Simulation summary

compound & space group & system & functional & computed energy gap [eV] & measured \\
\hline
AlB2-type VB2 & P6/mmm & (11-20) surface, 7.5 Å film & DFT (PBE) & 0.00 & bulk VB2 (P6/mmm): band gap 0 eV (a metal, no gap) \\
magnesium silicon nitride (MgSiN2) & R-3m & (10-10) facet, film thickness 6.5 Å & DFT (PBE) & 0.00 & bulk MgSiN2 (wurtzite-type superstructure, orthorhombic, Pna21): band gap 5.6 eV (powder, X-ray absorption and emission spectroscopy) \\